DFT results

* NaCl-type tin monosulfide: MACE-MPA-0 (machine-learned potential) volume 25.1 Å³/atom; vs experimental value: volume 24.39 Å³/atom (diffraction)
* Mg₂GaVP₄ (I4̄), +1% (100) biaxial strain: r2SCAN meta-GGA volume 22.2 Å³/atom
* yttrium tantalate (YTaO₄) (P4̄m2): r2SCAN meta-GGA lattice constant a 3.568 Å, lattice constant c 5.384 Å, density 8.085 g/cm³, mean distance to the nearest neighbour 2.099 Å, shortest distance from Ta to another atom 2.022 Å; vs experimental value: YTaO4 (phase not stated): density 7.5 g/cm³ (Nb-activated phosphor)
* In₃Au₃GaSb (R3m): MACE-MPA-0 (machine-learned potential) energy of formation -0.11 eV/atom
* CaSnPb2 (P4/mmm): PET-OMAD-S (machine-learned potential) volume 27.8 Å³/atom
* CoNiSi₄ (R3̄m), -2% uniaxial strain parallel to [112̄0]: DFT (PBEsol) lattice constant c 37.22 Å, density 5.064 g/cm³, mean distance to the nearest neighbour 2.276 Å, shortest distance from Si to its first shell of neighbours 2.248 Å, longest distance from Si to its first shell of neighbours 2.709 Å, mean transverse strain 0.641 %
* GeBi₃SbTe₇ (P3m1), -3% (0001) biaxial strain: rev-vdW-DF2 strain normal to the (0001) plane 3.455 %
* zinc silicon nitride (ZnSiN₂) (P3m1): PBE0@PBE calculated band gap 2.74 eV
* Li2V2O3Te3 (R3): DFT (PBEsol) (remark: doubtful) largest spin moment on one atom 1.791 μB
* Co₄Hf₄Si₇ (I4/mmm), +1% uniaxial strain parallel to [001]: LAK density of states within about 0.4 eV of the Fermi level 0.388 states/eV per atom
* Ga₂AlP₃ (I4̄m2), -0.8% (001) biaxial strain: GFN1-xTB (tight binding) (remark: without LO-TO splitting) top optical phonon 391 cm-1
* NaGeI3 (Pm-3m): DFT (PBE) (remark: doubtful: the gap is so narrow that the bands may be crossed or inverted) calculated band gap 0.14 eV
* Ni₄TiSnO₈ (F4̄3m): rigid-ion Morse (force field) (remark: not the ground state; without LO-TO splitting) top optical phonon 867 cm-1
* YScN₂ (P4/mmm), shear strain of +1.8% between the [001] and [110] directions: WC energy relative to the unstrained cell 1.838 meV/atom, shear stress 2.551 GPa
* ordered PtGe₀.₅Si₀.₅ (P2₁/m): SevenNet-l3i5 (machine-learned potential) volume 16.3 Å³/atom
* hafnium dihydride (HfH₂) (I4/mmm), in the TiH₂ lattice: DFT (PBE) lowest optical phonon at the zone centre (negative if imaginary) 1385 cm⁻¹
* ordered Ba₀.₅Sr₀.₅HfO₃ (Imm2), at p = 20 GPa: HSE06+D3(BJ)-ATM calculated smallest direct gap 5.694 eV
* SrAu₂Se₄ (I4₁/a): DFT (PBEsol) mean electron mass 0.63 m_e
* NbW3Se8 (Imm2): GFN1-xTB (tight binding) density of states within about 0.4 eV of the Fermi level 0.303 states/eV per atom
* Fe₂Pt₃Ni₃ (P4mm): EAM (force field) volume 12.2 Å³/atom
* B2 ScAl, -2.4% (001) biaxial strain: DFT-LDA volume 18.0 Å³/atom
* Na₂ScFeF₇ (Imma): r2SCAN meta-GGA largest spin moment on one atom 3.690 μB
* CaZrMn4Si4 (C2/m): r2SCAN meta-GGA (remark: doubtful: it includes the strain energy of another functional's geometry) energy of formation -0.48 eV/atom
* Fe₃Ge (Pm3̄m): DFT (PBEsol) density of states within about 0.2 eV of the Fermi level 0.757 states/eV per atom, spin polarisation near the Fermi level -64.51 %, largest spin moment on one atom 2.111 μB; vs experimental value: ordered moment 2.2 μB (for Fe, by magnetisation measurements)